Calculated properties

At the r²SCAN level, Ti2Ta2NbCo5 (P4/mmm, tetragonal) (biaxial ε_∥ = +1.5%, (110) plane) shows a calculated VBM–CBM gap of 0.00 eV. According to HSE, MgTiS3 (P1, triclinic) (strained +1.5% in shear between [100] and [010]) (remark: doubtful: the differences between the cells may be largely numerical noise or rounding) has a calculated VBM–CBM gap of 0.93 eV. According to r²SCAN, CaFe2P2 (I4/mmm, tetragonal) has a calculated VBM–CBM gap of 0.00 eV. According to HSE, Ca2HgH6 (I4/mmm, tetragonal) has a calculated VBM–CBM gap of 0.00 eV. According to optB88-vdW, IrCo (Pm, monoclinic) has a calculated VBM–CBM gap of 0.00 eV. At the r2SCAN+D3(BJ)-ATM level, SbNbO4 (P-1, triclinic) (lattice fixed to that of AsNbO4) shows a calculated VBM–CBM gap of 2.69 eV. Experiment gives unstrained SbNbO4 (Pna21) a band gap of 3.1 eV (powder, diffuse reflectance). At the GGA-PBEsol level, Ta3Si4C5Ge2 (Cm) shows a calculated VBM–CBM gap of 0.00 eV. According to WC, Ce2Li3Ag (R-3m, rhombohedral) has a calculated VBM–CBM gap of 0.00 eV. At the DFT-LDA level, WVSSe3 (P3m1, trigonal) shows a calculated VBM–CBM gap of 0.00 eV. According to HSE06@PBE, GaAlSb2 (R3m) has a calculated VBM–CBM gap of 0.89 eV. At the PBE0@PBE level, Pb4Zn2SeTe5 (Pm) (-0.5% uniaxial strain along [100]) shows a calculated VBM–CBM gap of 1.61 eV. At the HSE06@PBE level, SnZrSe4 (I-4, tetragonal) shows a calculated VBM–CBM gap of 1.89 eV. At the GGA-PBE level, SnGeSi6 (P-42m, tetragonal) ([110] axis strained uniaxially by +1.5%) (remark: doubtful: the gap is so narrow that the bands may be crossed or inverted) shows a calculated VBM–CBM gap of 0.14 eV. At the WC level, NbWAl10 (P312) (+1.5% biaxial strain in the (0001) plane, other dimensions held) shows a calculated VBM–CBM gap of 0.00 eV. At the GGA-PBE level, a nanosheet of Bi3Se4 shows a calculated VBM–CBM gap of 0.00 eV. At the PBE+D3(BJ) level, Ga8P5As2Sb (R3m, rhombohedral) shows a calculated VBM–CBM gap of 0.00 eV. At the rSCAN level, BiGaPSb (Pmm2, orthorhombic) (lattice fixed to that of InGaPSb) shows a calculated VBM–CBM gap of 0.00 eV. At the GGA-PBE level, HfV2C2Si (P3m1, trigonal) (biaxial ε_∥ = -2.4%, (0001) plane) shows a calculated VBM–CBM gap of 0.00 eV. According to DFT-LDA, a nanosheet of ZrSn3S8 (+0.75% in-plane uniaxial strain perpendicular to the shortest lattice vector) has a calculated VBM–CBM gap of 0.55 eV. At the GGA-PBE level, ZnSnO3 (C2/m, monoclinic) (ε = +4.5% along [001], all other strain components zero) shows a calculated VBM–CBM gap of 0.55 eV. As measured, ZnSnO3 (phase not stated) has a band gap of 3.5 eV (1e+20 carriers per cm³). According to HSEsol, SrHfO3 (R3m) (at 10 GPa) has a calculated VBM–CBM gap of 5.29 eV. In the lab, SrHfO3 (cubic perovskite, Pm-3m) at ambient pressure shows a band gap of 6.1 eV. At the PBE0@PBE level, InAl3P2As2 (Pmm2, orthorhombic) (biaxial ε_∥ = +3%, (010) plane) shows a calculated VBM–CBM gap of 2.36 eV. At the MS2 level, L12 Pt3Zn shows a calculated VBM–CBM gap of 0.00 eV. At the GGA-PBEsol level, matlockite-type BaFCl (P4/nmm, tetragonal) (pressurized to 3 GPa) shows a calculated VBM–CBM gap of 5.10 eV.